Q: What does r²SCAN+rVV10 give for Li3SbS4 in Pmn21?
A: The formation energy from the elements is -0.99 eV per atom.

Task: estimate the DFT (r2SCAN) result for Ca2SnSe3 in P-3m1.
Answer: formation energy from the elements -1.65 eV per atom

Task: estimate the DFT (r2SCAN) result for Li7NiSn3 in R3m.
Answer: formation energy from the elements -0.37 eV per atom

Q: What does DFT (r2SCAN) give for Be4PaN4 in P4/nbm?
A: The formation energy from the elements is -1.23 eV per atom.

Experimentally, NiPt (P4/mmm) has a formation enthalpy of -19 kJ/mol (298 K, calorimetry).
Task: estimate the DFT (r2SCAN) result for NiPt in P-3m1.
Answer: formation energy from the elements -0.11 eV per atom

Q: What does DFT (r2SCAN) give for W2Si in P4/nmm?
A: The formation energy from the elements is -0.15 eV per atom.

Q: What does r²SCAN+rVV10 give for Ca2Cd2As2S in R-3m?
A: The formation energy from the elements is -1.21 eV per atom.

Task: estimate the r²SCAN+rVV10 result for Ta4V2Re4O29 in R32.
Answer: formation energy from the elements -2.29 eV per atom

Q: What does DFT (r2SCAN) give for HfZrTlB2 in P-3m1?
A: The formation energy from the elements is -0.61 eV per atom.

Task: estimate the DFT (r2SCAN) result for Sc4Ti4TeO16 in P-1.
Answer: formation energy from the elements -3.24 eV per atom

Q: What does DFT (r2SCAN) give for InTa8B2Te8 in Cm?
A: The formation energy from the elements is -0.51 eV per atom.

Task: estimate the DFT (r2SCAN) result for orthorhombic perovskite ScCrO3.
Answer: formation energy from the elements -3.14 eV per atom

Task: estimate the r²SCAN+rVV10 result for W5O12F6 in P1.
Answer: formation energy from the elements -2.50 eV per atom

Experiment gives MgO (Fm-3m) a formation enthalpy of -601.7 kJ/mol (298 K, Kubaschewski thermochemical tables).
Task: estimate the DFT (r2SCAN) result for MgO in P63/mmc.
Answer: formation energy from the elements -2.91 eV per atom

Task: estimate the r²SCANh result for Na9Ag3BiNb3O16 in R3m.
Answer: formation energy from the elements -1.91 eV per atom

Q: What does r²SCAN+rVV10 give for HgZn2Si8P2 in P-3m1?
A: The formation energy from the elements is -0.06 eV per atom.

Task: estimate the HSE06+D3 result for SiAsS in Pnna.
Answer: formation energy from the elements -0.40 eV per atom

Task: estimate the DFT (r2SCAN) result for Zn6Al10B in R-3m.
Answer: formation energy from the elements 0.02 eV per atom

Experiment gives KNbO3 (orthorhombic perovskite, Amm2) a formation enthalpy of -1336 kJ/mol (powder, 298 K, oxide melt solution calorimetry with thermochemical cycle).
Q: What does DFT (r2SCAN) give for rhombohedral perovskite KNbO3?
A: The formation energy from the elements is -2.78 eV per atom.

Q: What does DFT (r2SCAN) give for ThHf24Si7O64 in P-42m?
A: The formation energy from the elements is -3.60 eV per atom.

Task: estimate the r²SCAN+rVV10 result for Cs2HfO3 in Cmcm.
Answer: formation energy from the elements -2.76 eV per atom

Experimentally, B2O3 (hexagonal, P3121) has a formation enthalpy of -2.6383 eV/atom (298 K).
Task: estimate the DFT (r2SCAN) result for B2O3 in I4/mcm.
Answer: formation energy from the elements -2.47 eV per atom

Task: estimate the r²SCAN+rVV10 result for RhBi2 in P21/c.
Answer: formation energy from the elements -0.23 eV per atom

Task: estimate the r²SCAN+rVV10 result for KLiAgSbSe2S2 in C2.
Answer: formation energy from the elements -0.71 eV per atom